crystal; symmetry; case; functional; remark; result; experiment
MnFeGa; Pnma; -; r²SCAN; -; net magnetic moment 1.9 μB/atom; -
Rb₃Ag₃As₂; R3̄m; -; SCAN; doubtful: it includes the strain energy of another functional's geometry; formation energy -0.4 eV/atom; -
Ge2SiN4; Fd-3m; -2.25% biaxial strain in the (001) plane; HSE06@PBE; -; theoretical band gap 2.8 eV; -
Hf5Sb4; I4/m; -; r²SCAN; -; formation energy -0.5 eV/atom; -
Ba₃Fe₂SnO₉; P3̄m1; -; r²SCAN; -; "lattice constant a 5.666 Å; lattice constant c 6.935 Å; density 6.774 g/cm³; mean distance to the nearest neighbour 2.137 Å"; -
La₂AsN; R3̄m; -; HSEsol; doubtful: it includes the strain energy of another functional's geometry; energy relative to the P4/mmm order -246.2 meV/atom; -
CaAuZn₂Ga; I4mm; -; HSE; -; density of states within about 0.2 eV of the Fermi level 0.413 states/eV per atom; -
CO₂; P4₂/mnm; -; PET-MAD-S 1.6+D3(BJ) (machine-learned potential); -; "elastic constant C44 8.14 GPa; Poisson's ratio (Hill average) 0.292"; CO2 (Pa-3): Poisson's ratio = 0.26 (80 K)
Zr₃B₂; P4/mbm; -; HSE; without LO-TO splitting; highest zone-center phonon frequency 680 cm-1; -
PbMgZn₂Te₄; P3m1; -; LDA; -; volume 32 Å³/atom; -
ScPt₅Sb; P4/mmm; -; OFR2; -; theoretical band gap 0.0 eV; -
Mn₃Si; P6₃/mmc; lattice parameters set to Mn₃Ge values; SCAN+rVV10; -; "density of states within about 0.2 eV of the Fermi level 0.746 states/eV per atom; spin polarisation near the Fermi level -33.12 %; largest spin moment on one atom 1.843 μB"; unstrained Mn3Si (Fm-3m): ordered moment = 0.19 μB (single crystal, for Mn, single-crystal neutron diffraction)